Computed values

Task: estimate the DFT (PBE) result for Tl₃Al (space group No. 187).
Answer: lattice parameter along the a axis 3.433 Å, c 11.00 Å, mass density 9.465 g/cm3, nearest-neighbor distance averaged over all atoms 3.206 Å, min. Tl–1NN distance 3.130 Å and longest Tl–X distance (X = first-shell neighbor) 3.661 Å

Q: What does DFT (PBEsol) give for TaNbCN (space group No. 156) ((0001) biaxial strain, ε = -2.4%)?
A: The lattice parameter along the a axis is 2.937 Å, the c is 5.520 Å, the mass density is 12.07 g/cm3, the nearest-neighbor distance averaged over all atoms is 2.176 Å, the min. Nb–1NN distance is 2.168 Å and the longest Nb–X distance (X = first-shell neighbor) is 2.208 Å.

Task: estimate the r2SCAN meta-GGA result for LiZn₂O₃ (space group No. 15) (uniaxial [010] strain of -1.6%).
Answer: lattice parameter along the a axis 5.223 Å, lattice constant b 8.698 Å, c 9.730 Å, mass density 5.634 g/cm3, nearest-neighbor distance averaged over all atoms 2.027 Å and min. Li–1NN distance 2.090 Å

Q: What does DFT (PBEsol) give for Hf₃Zr₃O₂ (space group No. 5) ((001) biaxial strain, ε = +1%)?
A: The lattice parameter along the a axis is 9.700 Å, the lattice constant b is 5.603 Å, the c is 5.079 Å, the mass density is 10.12 g/cm3, the nearest-neighbor distance averaged over all atoms is 2.236 Å and the min. O–1NN distance is 2.223 Å.

Task: estimate the r2SCAN meta-GGA result for Ge₂SiC (space group No. 156) (pressurized to 4 GPa).
Answer: lattice parameter along the a axis 3.647 Å, c 11.87 Å, mass density 4.501 g/cm3, nearest-neighbor distance averaged over all atoms 2.108 Å, min. Ge–1NN distance 1.943 Å and longest Ge–X distance (X = first-shell neighbor) 2.390 Å

Q: What does DFT (PBE) give for CuPt-type Ga₂AsSb?
A: The lattice parameter along the a axis is 4.236 Å, the c is 20.76 Å, the mass density is 5.191 g/cm3, the nearest-neighbor distance averaged over all atoms is 2.543 Å, the min. Ga–1NN distance is 2.488 Å and the longest Ga–X distance (X = first-shell neighbor) is 2.690 Å.

Experiment gives MoFe2B4 (Immm) a = 2.987, b = 3.097, c = 12.75 Å (single crystal, 293 K, single-crystal X-ray diffraction, on the paper's own axes).
Task: estimate the DFT (PBE) result for MoFe2B4 (space group Immm) (+2.25% biaxial strain in the (100) plane).
Answer: lattice parameter along the a axis 2.938 Å, lattice constant b 3.162 Å, c 12.88 Å, mass density 6.965 g/cm3, nearest-neighbor distance averaged over all atoms 1.960 Å and min. Fe–1NN distance 2.113 Å

Q: What does DFT (PBE) give for Tb₄CrGa₆Sn₆ (space group No. 229)?
A: The lattice parameter along the a axis is 9.107 Å.